Simulation summary

| crystal | symmetry | case | method | remark | result | experiment |
|---|---|---|---|---|---|---|
| In2HfBr2I4 | C2/m | - | HSE06 | - | calculated smallest direct gap 2.950 eV | - |
| ScZrSnC | P-3m1 | - | PET-OMat-S (machine-learned potential) | without LO-TO splitting | highest zone-center phonon frequency 549 cm-1 | - |
| Ga4PAsSb2 | Pmm2 | under uniaxial strain of +1.5% in the [010] direction | AM05 | - | energy relative to the unstrained cell 1.560 meV/atom; uniaxial stress, positive in tension 1.332 GPa | - |
| PbS (lead sulphide) | P4/nmm | - | LDA | without LO-TO splitting | highest zone-center phonon frequency 168 cm-1 | PbS (Fm-3m): highest zone-centre phonon 65 cm⁻¹ (at 300 K) |
| ScAu5 | P-62m | - | PBEsol | - | lowest optical phonon at the zone centre (negative if imaginary) 55.23 cm⁻¹; resistivity from phonons at 300 K (in the basal plane) 24.43 μΩ cm; resistivity from phonons at 300 K (along c) 13.39 μΩ cm; electron-phonon coupling constant λ 0.569; electrons' mean free path at 300 K 7.376 nm | - |
| TiRhCo2 | P4/mmm | - | PBEsol+SOC | - | density of states within about 0.4 eV of the Fermi level 1.327 states/eV per atom | - |
| MgPdCuGa | F-43m | - | PBEsol | without LO-TO splitting | highest zone-center phonon frequency 287 cm-1 | - |
| 4H-carborundum | - | under biaxial strain of -3.6% in the (0001) plane, other dimensions fixed | r2SCAN | - | mean distance to the nearest neighbour 1.831 Å; shortest distance from C to its first shell of neighbours 1.830 Å; longest distance from C to its first shell of neighbours 1.872 Å | - |